{"formula": "rutile GeO2", "sg": "No. 136", "case": "-3.6% uniaxial strain along [001], other dimensions held", "xc": "PBE0@PBE", "calculated Eg [eV]": 4.90, "experiment": "unstrained GeO2 (rutile, P42/mnm): band gap 4.68 eV (10 K, optical absorption)"}
{"formula": "rhombohedral lithium silver chloride Li4AgCl5", "sg": "No. 166", "xc": "PET-OMAD-S (machine-learned potential)", "enthalpy of formation [eV/atom]": -1.57}